Relaxed structures from a DFT study of InAs (F-43m) with B on 1.56% of the In sites (2.8×10²⁰ cm⁻³); periodic array of neutral dopants, at the undoped r2SCAN+rVV10 lattice

They can include metastable forms, forms that only their symmetry keeps from distorting, and reference structures, such as a clean host or a free molecule. Many lattices were held, and may come from another functional.

A doped cell (64 As, 1 B and 63 In atoms), relaxed in r2SCAN on the undoped crystal's lattice:
128
Lattice="0 12.1647 12.1647 12.1647 0 12.1647 12.1647 12.1647 0" pbc="T T T"
B 0 0 0
In 6.082 6.082 0.011
As 1.265 1.265 1.265
As 10.9 10.9 1.265
As 4.515 4.515 1.498
As 7.649 7.649 1.498
In 6.066 3.041 3.041
In 3.041 6.066 3.041
In 9.124 6.099 3.041
In 6.099 9.124 3.041
As 4.515 1.498 4.515
As 1.498 4.515 4.515
As 10.667 7.649 4.515
As 7.649 10.667 4.515
As 7.604 4.561 4.561
As 4.561 7.604 4.561
As 13.682 10.647 4.562
As 10.647 13.682 4.562
In 6.082 0.011 6.082
In 3.041 3.041 6.066
In 9.124 3.041 6.099
In 0.011 6.082 6.082
In 6.082 6.082 6.082
In 12.154 6.082 6.082
In 3.041 9.124 6.099
In 9.124 9.124 6.066
In 15.205 9.124 6.08
In 6.082 12.154 6.082
In 12.165 12.165 6.087
In 9.124 15.205 6.08
As 7.649 1.498 7.649
As 10.667 4.515 7.649
As 4.561 4.561 7.604
As 1.498 7.649 7.649
As 7.604 7.604 7.604
As 13.682 7.602 7.602
As 10.641 10.641 7.601
As 16.727 10.647 7.602
As 4.515 10.667 7.649
As 7.602 13.682 7.602
As 13.688 13.688 7.601
As 10.647 16.727 7.602
In 6.099 3.041 9.124
In 3.041 6.099 9.124
In 9.124 6.066 9.124
In 15.205 6.08 9.124
In 6.066 9.124 9.124
In 12.162 9.125 9.125
In 18.249 9.124 9.124
In 9.125 12.162 9.125
In 15.205 12.167 9.125
In 6.08 15.205 9.124
In 12.167 15.205 9.125
In 9.124 18.249 9.124
As 13.682 4.562 10.647
As 10.641 7.601 10.641
As 16.727 7.602 10.647
As 7.601 10.641 10.641
As 13.685 10.644 10.644
As 19.768 10.647 10.647
As 4.562 13.682 10.647
As 10.644 13.685 10.644
As 16.729 13.688 10.641
As 7.602 16.727 10.647
As 13.688 16.729 10.641
As 10.647 19.768 10.647
As 7.649 4.515 10.667
As 4.515 7.649 10.667
As 10.9 1.265 10.9
As 1.265 10.9 10.9
In 6.082 6.082 12.154
In 12.165 6.087 12.165
In 9.125 9.125 12.162
In 15.205 9.125 12.167
In 6.087 12.165 12.165
In 12.165 12.165 12.165
In 18.243 12.165 12.165
In 21.38 15.114 12.172
In 9.125 15.205 12.167
In 15.205 15.205 12.162
In 12.165 18.243 12.165
In 15.114 21.38 12.172
As 10.647 4.562 13.682
As 7.602 7.602 13.682
As 13.688 7.601 13.688
As 4.562 10.647 13.682
As 10.644 10.644 13.685
As 16.729 10.641 13.688
As 7.601 13.688 13.688
As 13.685 13.685 13.685
As 19.768 13.682 13.682
As 10.641 16.729 13.688
As 16.727 16.727 13.682
As 13.682 19.768 13.682
In 21.38 12.172 15.114
In 24.322 15.114 15.114
In 12.172 21.38 15.114
In 15.114 24.322 15.114
In 9.124 6.08 15.205
In 6.08 9.124 15.205
In 12.167 9.125 15.205
In 9.125 12.167 15.205
In 15.205 12.162 15.205
In 12.162 15.205 15.205
In 18.249 15.205 15.205
In 15.205 18.249 15.205
As 10.647 7.602 16.727
As 7.602 10.647 16.727
As 13.688 10.641 16.729
As 10.641 13.688 16.729
As 16.727 13.682 16.727
As 13.682 16.727 16.727
As 19.768 16.726 16.726
As 16.726 19.768 16.726
In 9.124 9.124 18.249
In 12.165 12.165 18.243
In 15.205 15.205 18.249
In 18.247 18.247 18.247
As 10.647 10.647 19.768
As 13.682 13.682 19.768
As 16.726 16.726 19.768
As 19.768 19.768 19.768
In 15.114 12.172 21.38
In 12.172 15.114 21.38
In 24.322 21.38 21.38
In 21.38 24.322 21.38
In 15.114 15.114 24.322
In 21.38 21.38 24.322
